Experiment gives FeNiSb (C1_b half-Heusler, F-43m) a saturation moment per atom of 0.787 μB. MS-PBEl predicts that FeNiSb in P-62m (remark: not the ground state) has a net magnetization of 0.76 μB per atom.

PET-OMat-S (machine-learned potential) predicts that Os4IrCoSi2 in P-4m2 has a lowest zone-center optical phonon frequency (negative if imaginary) of 77.99 cm⁻¹.

MACE-MPA-0 (machine-learned potential) predicts that Pb2MgS3 in I4/mmm has a cell volume per atom of 24.9 Å^3/atom.

DFT-r2SCAN predicts that CaYCo2Si in Imm2 has a bulk modulus of 80 GPa.

r²SCAN+D3(BJ)-ATM predicts that C18H8N4O2 in C2/m (-1% uniaxial deformation along [100]) has an elastic strain energy of 0.032 meV/atom and a uniaxial stress (tension positive) of -0.103 GPa.

DFT-r2SCAN predicts that Ca3Sn2GeF18 in R32 (with the lattice vectors of Sr3Sn2GeF18) has a theoretical Eg (direct) of 6.045 eV.

DFT-PBEsol gives Ta2IrAl3 in P6_3/mmc (pressurized to 4 GPa) a cell volume per atom of 14.9 Å^3/atom.

DFT-PBEsol gives TiPbSe in P4/nmm a cell volume per atom of 21.3 Å^3/atom.

optB86b-vdW+SOC predicts that CrAu3 in Pm-3m (biaxially strained by -2% in the (001) plane) has a net magnetization of 1.11 μB per atom.

DFT-HSE06 predicts that PdCu4Sn in F-43m has a density of electronic states g(E) within roughly 0.2 eV on either side of the Fermi level of 0.389 states/eV per atom.

DFT-r2SCAN gives K2UBr6 in Fm-3m a net magnetization of 0.22 μB per atom.

r²SCAN+SOC gives W2GaC in R3m a cell volume per atom of 13.0 Å^3/atom.

DFT-HSE06 gives Ta2Ir5Co in Amm2 a density of electronic states g(E) within roughly 0.2 eV on either side of the Fermi level of 0.260 states/eV per atom.

SevenNet-l3i5 (machine-learned potential) gives Ga7P5Sb2 in R3m (biaxially strained by +1.5% in the (10-10) plane) an elastic strain energy of 3.669 meV/atom and an average in-plane normal stress (+ tensile, − compressive) of 1.678 GPa.

DFT-HSE06 gives Mg2VO3 in Immm a theoretical VBM–CBM gap of 3.27 eV.

HSE06+D3 predicts that ZrSnTe4 in Cmc2_1 (+2.25% uniaxial deformation along [010]) has a cell volume per atom of 32.5 Å^3/atom.

r²SCAN+rVV10 predicts that La2Pt3Ag3 in Amm2 has a theoretical VBM–CBM gap of 0.00 eV.

SOGGA11 gives ZnHgSi2P4 in I-4 (remark: doubtful: it includes the strain energy of another functional's geometry) an E_f of -0.18 eV atom⁻¹.

DFT-r2SCAN gives Sr3RuS6 in R-3c a density of electronic states g(E) within roughly 0.4 eV on either side of the Fermi level of 0.677 states/eV per atom.

Experiment gives SnBr2 (Pnma) a band gap of 3.5 eV (single crystal, 300 K, optical absorption). evGW0@PBEsol gives SnBr2 in P-3m1 a theoretical VBM–CBM gap of 3.05 eV.

optB88-vdW predicts that CaTiH4 in R-3m has a density of electronic states g(E) within roughly 0.2 eV on either side of the Fermi level of 0.320 states/eV per atom.

PET-OMat-S (machine-learned potential) gives In2ScB2N5 in R3m an E_f of -0.17 eV atom⁻¹.

DFT (LDA) gives MgHfO3 in P4mm a theoretical Eg (direct) of 2.332 eV.

SCAN predicts that Al2SSe2 in Immm has an electron band mass of 1.06 m₀.

rev-vdW-DF2 predicts that AgAuS2 in C2/m (+1.5% biaxial strain in the (010) plane) has a cell volume per atom of 20.8 Å^3/atom.

DFT-r2SCAN gives ZrMnPt2 in Pmmm (biaxially strained by +1% in the (001) plane, cell otherwise fixed) (remark: not the ground state) a density of electronic states g(E) within roughly 0.4 eV on either side of the Fermi level of 0.732 states/eV per atom and a largest atomic spin magnetic moment of 3.591 μ_B.

DFT (LDA) predicts that YNi4SnAl2 in R-3m has an E_f of -0.42 eV atom⁻¹.

r²SCAN+rVV10 gives CoTeCl in C2/m (remark: doubtful) a directionally averaged hole effective mass (harmonic mean) of 2.583 m₀.

WC gives TaRhCoZn in F-43m (biaxially strained by +2.4% in the (110) plane) a cell volume per atom of 13.9 Å^3/atom.

Measurements on FeVO4 (Cmcm) find a volume of 11.86 Å³/atom (diffraction). DFT-PBEsol gives wolframite-type FeVO4 in P2/c a cell volume per atom of 9.7 Å^3/atom.

DFT-PBEsol predicts that Zn3N2 in R-3c has a bulk modulus of 153 GPa.

DFT-PBEsol predicts that 4BS (Pb5SO8) (biaxially strained by -2% in the (001) plane) has a distance from sulfur to the furthest atom in its first coordination sphere of 1.496 Å and a strain perpendicular to the (001) plane of 1.783 %.